Simulation summary

| formula | symmetry | system | functional | result | experiment |
|---|---|---|---|---|---|
| monoclinic Sr₂P₂O₇ (strontium pyrophosphate) | C2/m, monoclinic | +2.25% shear strain between [001] and [010] | r2SCAN+D4 | calculated smallest direct gap 5.862 eV | - |
| trigonal Zr₂HfS₃Se₃ | P3m1, trigonal | - | evGW0@r2SCAN | calculated smallest direct gap 2.273 eV | - |
| rhombohedral GaIn₂P₃ | R3, rhombohedral | - | LC-ωPBE | calculated smallest direct gap 6.261 eV | - |
| monoclinic ScNbO₄ (scandium niobate) | C2/m, monoclinic | +2.4% biaxial strain in the (001) plane | GW (G₀W₀@PBEsol) | calculated smallest direct gap 5.533 eV | ScNbO4 (P2/c): optical gap = 4.8 eV (from a fit with excitons, not a Tauc plot, at room temperature, by diffuse reflectance, on a powder) |
| InAl3As4 | Pmm2 | - | HSE06 | calculated smallest direct gap 1.985 eV | - |
| tetragonal Cd₄CsP₂As | P4/mmm, tetragonal | - | r2SCANh | calculated smallest direct gap 1.285 eV | - |
| BeZn2STe2 | P63mc | - | PBEsol | calculated smallest direct gap 0.490 eV | - |
| monoclinic SrAsH | P2₁/m, monoclinic | +1.6% biaxial strain in the (010) plane, other dimensions held | TASK | calculated smallest direct gap 1.848 eV | - |
| rhombohedral Zn₂Pb₂S₃Te | R3m, rhombohedral | on the lattice of Cd2Zn2S3Te | PBEsol | calculated smallest direct gap 0.803 eV | - |
| orthorhombic Zn₂CdS₂Se | C222, orthorhombic | +1.5% biaxial strain in the (001) plane | HSE06 | calculated smallest direct gap 1.782 eV; energy relative to the unstrained cell 3.145 meV/atom; mean in-plane stress, positive in tension 1.618 GPa | - |
| monoclinic HfO2 | P21/c | +2% biaxial strain in the (010) plane, other dimensions held | DD-PBE0 | calculated smallest direct gap 6.091 eV | unstrained HfO2 (monoclinic, P21/c): smallest direct gap = 5.61 eV (powder, 300 K, diffuse reflectance) |
| Ca4BiTeSBr | I-4m2 | - | r2SCAN0 | calculated smallest direct gap 2.795 eV | - |
| monoclinic PbTiO₃ (PTO) | P2₁/m, monoclinic | - | r2SCAN | calculated smallest direct gap 3.376 eV | - |
| rhombohedral Pb₄SSe₂Te | R3m, rhombohedral | at 1.5 GPa | HSE06 | calculated smallest direct gap 0.811 eV | - |
| trigonal In₅AlAs₃Bi₃ | P3m1, trigonal | -1% uniaxial strain along [11-20] | revPBE0 | calculated smallest direct gap 0.535 eV | - |
| zircon-type yttrium orthovanadate | - | +4.5% shear strain between [001] and [100] | HISS+SOC | calculated smallest direct gap 5.374 eV; energy relative to the unstrained cell 4.417 meV/atom; shear stress 2.398 GPa | YVO4 (I41/amd): optical gap = 3.78 eV (at an unstated temperature, by optical absorption, on a single crystal) |